Computed values

Q: What does EAM (force field) give for W₄Ti (R-3m, no. 166)?
A: The single-crystal elastic constant C44 is 117.4 GPa.

Q: What does MACE-MPA-0 (machine-learned potential) give for ScYAl₂O₆ (R3, no. 146)?
A: The single-crystal elastic constant C44 is 94.16 GPa, the ν_VRH is 0.250, the longitudinal wave velocity of the polycrystalline aggregate is 7.926 km s⁻¹, the polycrystalline shear wave velocity is 4.579 km s⁻¹ and the elastic Debye temperature θ_D is 695.7 K.

Task: estimate the DFT-PBEsol result for PbSi₁₁ (P3m1, no. 156).
Answer: single-crystal elastic constant C44 37.05 GPa

Q: What does SevenNet-l3i5 (machine-learned potential) give for NbRu2Al (P4/mmm)?
A: The single-crystal elastic constant C44 is 98.22 GPa and the ν_VRH is 0.377.

Q: What does PET-MAD-S 1.6 (machine-learned potential) give for PdGa₂ (I4/mcm, no. 140)?
A: The single-crystal elastic constant C44 is 34.02 GPa, the ν_VRH is 0.387, the longitudinal wave velocity of the polycrystalline aggregate is 4.029 km s⁻¹, the polycrystalline shear wave velocity is 1.732 km s⁻¹ and the elastic Debye temperature θ_D is 230.5 K.

Task: estimate the SevenNet-0 (machine-learned potential) result for LuScPCl (R3m, no. 160).
Answer: single-crystal elastic constant C44 30.85 GPa, ν_VRH 0.245, longitudinal wave velocity of the polycrystalline aggregate 3.418 km s⁻¹, polycrystalline shear wave velocity 1.987 km s⁻¹ and elastic Debye temperature θ_D 242.8 K

Q: What does DFT (LDA) give for YSc₂GaN₄ (P4/mmm, no. 123)?
A: The single-crystal elastic constant C44 is 132.4 GPa, the ν_VRH is 0.227, the longitudinal wave velocity of the polycrystalline aggregate is 8.315 km s⁻¹, the polycrystalline shear wave velocity is 4.945 km s⁻¹ and the elastic Debye temperature θ_D is 722.6 K.

Q: What does MACE-MPA-0+D3(BJ) (machine-learned potential) give for HgZnSeTe (R3m, no. 160)?
A: The single-crystal elastic constant C44 is 11.94 GPa, the ν_VRH is 0.361, the longitudinal wave velocity of the polycrystalline aggregate is 3.082 km s⁻¹, the polycrystalline shear wave velocity is 1.435 km s⁻¹ and the elastic Debye temperature θ_D is 156.9 K.

Task: estimate the PET-OMat-S (machine-learned potential) result for ordered Zr₁.₅Hf₁.₅N₄ (R-3m, no. 166).
Answer: single-crystal elastic constant C44 64.51 GPa, ν_VRH 0.338, longitudinal wave velocity of the polycrystalline aggregate 6.052 km s⁻¹, polycrystalline shear wave velocity 2.993 km s⁻¹ and elastic Debye temperature θ_D 420.3 K

Q: What does Stillinger-Weber (force field) give for Hg₂Zn₂S₃Se (P3m1, no. 156)?
A: The single-crystal elastic constant C44 is 24.44 GPa, the ν_VRH is 0.344, the longitudinal wave velocity of the polycrystalline aggregate is 4.199 km s⁻¹, the polycrystalline shear wave velocity is 2.045 km s⁻¹ and the elastic Debye temperature θ_D is 240.4 K.

Q: What does PET-MAD-S 1.6 (machine-learned potential) give for ordered Sn₀.₂₅Ge₁.₇₅Pb (P3m1, no. 156)?
A: The single-crystal elastic constant C44 is 18.71 GPa.

Q: What does MACE-MPA-0 (machine-learned potential) give for Li4TaCo3O8 (R-3m)?
A: The single-crystal elastic constant C44 is 39.19 GPa, the ν_VRH is 0.311, the longitudinal wave velocity of the polycrystalline aggregate is 5.771 km s⁻¹, the polycrystalline shear wave velocity is 3.024 km s⁻¹ and the elastic Debye temperature θ_D is 473.2 K.

Experiment gives NbN (Fm-3m) a C44 of 117 GPa (295 K, neutron scattering).
Q: What does DFT-PBEsol give for NbN (Fm-3m)?
A: The single-crystal elastic constant C44 is 80.72 GPa.

Q: What does SevenNet-0 (machine-learned potential) give for BaAlGaO3H2 (P-62c)?
A: The single-crystal elastic constant C44 is 46.37 GPa, the ν_VRH is 0.319, the longitudinal wave velocity of the polycrystalline aggregate is 5.200 km s⁻¹, the polycrystalline shear wave velocity is 2.683 km s⁻¹ and the elastic Debye temperature θ_D is 376.8 K.

Task: estimate the SevenNet-l3i5 (machine-learned potential) result for KLaHf2Se6 (P4/mmm).
Answer: single-crystal elastic constant C44 13.62 GPa

Q: What does PET-OMat-S (machine-learned potential) give for MnPtNi (P3m1, no. 156) (remark: not the ground state)?
A: The single-crystal elastic constant C44 is 45.78 GPa, the ν_VRH is 0.322, the longitudinal wave velocity of the polycrystalline aggregate is 4.067 km s⁻¹, the polycrystalline shear wave velocity is 2.084 km s⁻¹ and the elastic Debye temperature θ_D is 290.9 K.

Q: What does PET-MAD-S 1.6+D3(BJ) (machine-learned potential) give for ordered Mg₀.₂₅Zn₀.₇₅S (P3m1, no. 156)?
A: The single-crystal elastic constant C44 is 23.07 GPa.

Q: What does GFN1-xTB (tight binding) give for ordered AlP₀.₅As₀.₅ (R3m, no. 160)?
A: The single-crystal elastic constant C44 is 29.46 GPa, the ν_VRH is 0.290, the estimated Vickers hardness (empirical correlation) is 5.071 GPa, the longitudinal wave velocity of the polycrystalline aggregate is 6.057 km s⁻¹, the polycrystalline shear wave velocity is 3.294 km s⁻¹ and the elastic Debye temperature θ_D is 393.8 K.

Q: What does MACE-MPA-0 (machine-learned potential) give for In2GaAlSb4 (P3m1)?
A: The single-crystal elastic constant C44 is 18.89 GPa.

Q: What does DFT-PBEsol give for fluorite-type PtSn2 (Fm-3m)?
A: The single-crystal elastic constant C44 is 23.62 GPa, the ν_VRH is 0.384, the longitudinal wave velocity of the polycrystalline aggregate is 3.662 km s⁻¹, the polycrystalline shear wave velocity is 1.588 km s⁻¹ and the elastic Debye temperature θ_D is 189.5 K.

Q: What does PET-OMat-S (machine-learned potential) give for ordered Sn₀.₀₆₂₅Ge₀.₀₆₂₅Si₀.₈₇₅ (P-42m, no. 111)?
A: The single-crystal elastic constant C44 is 67.25 GPa.

Task: estimate the SevenNet-l3i5 (machine-learned potential) result for Cu₂ZnSnO₄ (P-3m1, no. 164).
Answer: single-crystal elastic constant C44 12.48 GPa, ν_VRH 0.403, longitudinal wave velocity of the polycrystalline aggregate 4.958 km s⁻¹, polycrystalline shear wave velocity 1.996 km s⁻¹ and elastic Debye temperature θ_D 281.3 K

Q: What does PET-OMat-S (machine-learned potential) give for TlGa₂Sb₃ (I-4m2, no. 119)?
A: The single-crystal elastic constant C44 is 27.47 GPa.

Q: What does PET-OMat-S (machine-learned potential) give for V2FeAu (P4/mmm)?
A: The single-crystal elastic constant C44 is 62.56 GPa and the ν_VRH is 0.408.